First-principles data

DFT-LDA run on Sc2FeGa4Sn2 [I4/mmm], +1.5% (001) biaxial strain, out-of-plane dimension fixed (remark: doubtful) finished: density of states N(E) averaged over approximately E_F ± 0.2 eV = 0.261 states/eV per atom
DFT (PBEsol) run on Cu2Au3Sb [Cmmm] finished: bulk modulus = 136 GPa
M11 run on K3NaNb4O12 [Im-3m], -3.6% biaxial strain in the (111) plane, other dimensions held finished: theoretical bandgap energy = 8.47 eV
r²SCAN-L run on Cu5Zn4In [P4/mmm], +1.6% strain along [110], no Poisson relaxation finished: theoretical bandgap energy = 0.00 eV
MN15 run on CrGaF6 [R-3] finished: maximum atom-resolved spin moment = 2.903 Bohr magnetons
DFT (PBEsol) run on Mo3CoPt2Ni2 [Pmmm] finished: magnetic moment per atom = 0.04 μB per atom
HSEsol run on Mn6GaGe [P4/mmm], +2% (100) biaxial strain (remark: doubtful) finished: E_strain = 5.106 meV/atom, mean in-plane normal stress in the tension-positive convention = 2.505 GPa
DD-r²SCANH run on MgCu2SiSSe3 [Cm], -0.8% (001) biaxial strain finished: theoretical E_g (direct) = 2.498 eV
r2SCAN meta-GGA run on chromium titanium aluminum carbide [P6_3/mmc], under uniaxial strain of +2% in the [0001] direction finished: magnetic moment per atom = 0.45 μB per atom
HSE06 hybrid DFT run on MoZrCN [P4mm] finished: density of states N(E) averaged over approximately E_F ± 0.2 eV = 0.355 states/eV per atom
r²SCAN+D3(BJ) run on GeF4 [I-43m] (remark: doubtful: two programs disagree under rev-vdW-DF2) finished: atomic volume = 14.5 Å³ per atom; vs lab value: volume = 16.50 Å³/atom (diffraction)
CHGNet 0.3.0 (machine-learned potential) run on CsCl-type LuZn finished: atomic volume = 21.5 Å³ per atom; vs lab value: volume = 21.27 Å³/atom (diffraction)
SCAN+rVV10 run on In7GaSe4S4 [P3m1], at 1 GPa finished: theoretical E_g (direct) = 0.889 eV
HSE06 hybrid DFT run on ScTe4 [P4/mcc] (remark: doubtful) finished: density of states N(E) averaged over approximately E_F ± 0.2 eV = 0.277 states/eV per atom
r2SCAN meta-GGA run on Li2PbSnS2Se2 [P2], +0.75% (001) biaxial strain finished: E_strain = 0.374 meV/atom, mean in-plane normal stress in the tension-positive convention = 0.341 GPa
PBEsol+DMFT run on ScMnCl5 [C2/c] finished: maximum PM-phase persistent d-shell moment = 4.828 Bohr magnetons, maximum equal-time d-shell moment = 4.846 Bohr magnetons
DFT (PBEsol) run on GaAl2P3 [Cc], +2% uniaxial strain along [100] finished: conduction-band effective mass = 0.34 m_e
PET-MAD-S 1.6 (machine-learned potential) run on Cd4Hg3S6Se [R3m] finished: polycrystalline shear modulus in the Voigt-Reuss-Hill approximation = 13.45 GPa, VRH Young's modulus = 37.37 GPa, elastic constant C11 = 80.02 GPa, elastic constant C12 = 47.97 GPa, elastic constant C13 = 41.55 GPa, elastic constant C33 = 85.12 GPa
PBEsol+D3 run on RbNa2Cu3P2 [R-3m] finished: harmonic mean of the directional hole effective masses = 0.186 m_e
optB88-vdW run on BaPb3 [R-3m], -0.8% (0001) biaxial strain finished: density of states N(E) averaged over approximately E_F ± 0.4 eV = 0.523 states/eV per atom, E_strain = 0.828 meV/atom, mean in-plane normal stress in the tension-positive convention = -0.462 GPa
DFT (PBEsol) run on Ir3CuAl4 [Pmmm] finished: atomic volume = 13.3 Å³ per atom
DFT (PBEsol) run on Cd3SbI3 [Pm-3m] (remark: without LO-TO splitting) finished: maximum zone-center phonon frequency (no LO-TO splitting) = 119 1/cm
r2SCAN meta-GGA run on HfZrSi2O8 [P-42m], in the HfZrTi2O8 lattice finished: photon energy at which the absorption coefficient reaches 10 μm⁻¹ = 4.987 eV, reflectivity at 589 nm = 16.06 %, optical constant n at 589 nm = 2.331, k at 589 nm = 0.112, optical constant n at 193 nm = 2.793, k at 193 nm = 0.866
HSE06 hybrid DFT run on Pd7Al [P-1] finished: theoretical bandgap energy = 0.00 eV